Computed values

When CsCuC$_{2}$ (P4/mmm) is calculated with DFT (LDA) (remark: without LO-TO splitting), the highest-frequency Γ mode without LO–TO splitting is 1999 cm⁻¹. In the lab, CsCuC2 (P42/mmc) shows a highest zone-centre phonon of 1945 cm⁻¹ (powder, Raman).
We ran DFT-r2SCAN on InBSb$_{2}$ (R3m) (remark: without LO-TO splitting) and found that its highest-frequency Γ mode without LO–TO splitting is 589 cm⁻¹.
When B3 BeTe ([110]–[001] shear strain: +2.25%) is calculated with DFT-PBEsol (remark: without LO-TO splitting), the highest-frequency Γ mode without LO–TO splitting is 478 cm⁻¹. In experiments on BeTe (F-43m), the highest zone-centre phonon is 461 cm⁻¹ (film, Raman scattering).
We ran DFT-HSE06 on SrLaAg$_{2}$Si$_{2}$ (P$\bar{3}$m1) (remark: without LO-TO splitting) and found that its highest-frequency Γ mode without LO–TO splitting is 264 cm⁻¹.
We ran LDA+SOC on Zn$_{3}$BiClI$_{2}$ (Pm) (remark: without LO-TO splitting) and found that its highest-frequency Γ mode without LO–TO splitting is 222 cm⁻¹.
When Ni$_{3}$In (Pm$\bar{3}$m) (-1% [110] uniaxial strain) is calculated with DFT-PBEsol (remark: without LO-TO splitting), the highest-frequency Γ mode without LO–TO splitting is 263 cm⁻¹.
When VGa (Cmcm) (biaxially strained by -0.75% in the (001) plane) is calculated with DFT-PBEsol (remark: without LO-TO splitting), the highest-frequency Γ mode without LO–TO splitting is 321 cm⁻¹.
We ran DFT-r2SCAN on AuGaS$_{2}$ (Cc) (remark: without LO-TO splitting) and found that its highest-frequency Γ mode without LO–TO splitting is 401 cm⁻¹.
When HfGeO4 (P-421m) is calculated with PET-OMAD-S (machine-learned potential) (remark: without LO-TO splitting), the highest-frequency Γ mode without LO–TO splitting is 799 cm⁻¹.
When Ti$_{5}$Al$_{2}$ (C2/m) (at p = 6 GPa) is calculated with PET-OMAD-S (machine-learned potential) (remark: without LO-TO splitting), the highest-frequency Γ mode without LO–TO splitting is 345 cm⁻¹.
We ran PET-OMAD-S (machine-learned potential) on RhAl$_{3}$ (C2/c) (remark: without LO-TO splitting) and found that its highest-frequency Γ mode without LO–TO splitting is 409 cm⁻¹.
We ran DFT-r2SCAN on PtCu$_{3}$ (C2/m) (remark: without LO-TO splitting) and found that its highest-frequency Γ mode without LO–TO splitting is 247 cm⁻¹.
When Mg$_{2}$Hg$_{2}$ZnTe$_{5}$ (R3m) is calculated with DFT-r2SCAN (remark: without LO-TO splitting), the highest-frequency Γ mode without LO–TO splitting is 273 cm⁻¹.
We ran MACE-MPA-0 (machine-learned potential) on Sr$_{2}$AgCuSe$_{4}$ (C2/m) (remark: without LO-TO splitting) and found that its highest-frequency Γ mode without LO–TO splitting is 233 cm⁻¹.
When ZrNbRe2 (P4/mmm, No. 123) (+2.25% shear strain between [100] and [001]) is calculated with DFT-r2SCAN (remark: without LO-TO splitting), the highest-frequency Γ mode without LO–TO splitting is 283 cm⁻¹.
When V$_{5}$Zn (Cmmm) (lattice parameters set to V$_{5}$Au values) is calculated with DFT-HSE06 (remark: without LO-TO splitting), the highest-frequency Γ mode without LO–TO splitting is 310 cm⁻¹.
We ran DFT-HSE06 on Mg4Sc4ZnCu (Cmmm) (remark: without LO-TO splitting) and found that its highest-frequency Γ mode without LO–TO splitting is 265 cm⁻¹.
When rock-salt SnS is calculated with DFT-PBEsol (remark: without LO-TO splitting), the highest-frequency Γ mode without LO–TO splitting is 38 cm⁻¹.
We ran r²SCAN+rVV10 on GeSc2STe3 (R3m) (-1% biaxial strain in the (0001) plane) (remark: without LO-TO splitting) and found that its highest-frequency Γ mode without LO–TO splitting is 295 cm⁻¹.
We ran HSE12 on SrNi2Si (R-3m) (remark: without LO-TO splitting) and found that its highest-frequency Γ mode without LO–TO splitting is 354 cm⁻¹.
When Co$_{2}$NiAl$_{3}$ (C2/m) (biaxially strained by -1.5% in the (001) plane) is calculated with DFT-r2SCAN (remark: without LO-TO splitting), the highest-frequency Γ mode without LO–TO splitting is 433 cm⁻¹.
We ran DFT-PBEsol on Ca$_{2}$MgCo$_{2}$ (Immm) (remark: without LO-TO splitting) and found that its highest-frequency Γ mode without LO–TO splitting is 297 cm⁻¹.
When Pb$_{2}$MgSSe$_{2}$ (Imm2) (-0.75% [100] uniaxial strain) is calculated with DFT-r2SCAN (remark: without LO-TO splitting), the highest-frequency Γ mode without LO–TO splitting is 221 cm⁻¹.
We ran DFT-HSE06 on Pb$_{2}$Sn$_{2}$Se$_{2}$TeS (Cm) (-1.6% [010] uniaxial strain) (remark: doubtful: the cells may differ in a second way, such as a distortion that only some of them made, so their differences needn't come from the stated change; without LO-TO splitting) and found that its highest-frequency Γ mode without LO–TO splitting is 179 cm⁻¹.
When hexagonal diamond Si (biaxially strained by -1.5% in the (0001) plane) is calculated with EDIP (force field) (remark: without LO-TO splitting), the highest-frequency Γ mode without LO–TO splitting is 633 cm⁻¹. When unstrained Si (4-layer polytype, P63/mmc) is measured, the highest zone-centre phonon is 516 cm⁻¹ (powder, Raman at room temperature).
When LaMnAsO6 (P312) is calculated with DFT-r2SCAN (remark: without LO-TO splitting), the highest-frequency Γ mode without LO–TO splitting is 729 cm⁻¹.
We ran GFN1-xTB (tight binding) on Al$_{6}$As$_{5}$Sb (C222) (remark: without LO-TO splitting) and found that its highest-frequency Γ mode without LO–TO splitting is 370 cm⁻¹.
When BaInGa$_{3}$ (I$\bar{4}$m2) is calculated with DFT-r2SCAN (remark: without LO-TO splitting), the highest-frequency Γ mode without LO–TO splitting is 203 cm⁻¹.
When Al$_{2}$PSb (R3m) (biaxially strained by -3% in the (10$\bar{1}$0) plane) is calculated with DFT-r2SCAN (remark: without LO-TO splitting), the highest-frequency Γ mode without LO–TO splitting is 448 cm⁻¹.
When Mg2PdO4 (Cmmm) is calculated with r²SCAN+D3(BJ) (remark: without LO-TO splitting), the highest-frequency Γ mode without LO–TO splitting is 612 cm⁻¹.
When B$_{2}$NP (Pmc2$_{1}$) is calculated with DFT-r2SCAN (remark: without LO-TO splitting), the highest-frequency Γ mode without LO–TO splitting is 960 cm⁻¹.
We ran DFT-r2SCAN on BeO$_{2}$ (Pa$\bar{3}$) (remark: without LO-TO splitting) and found that its highest-frequency Γ mode without LO–TO splitting is 964 cm⁻¹.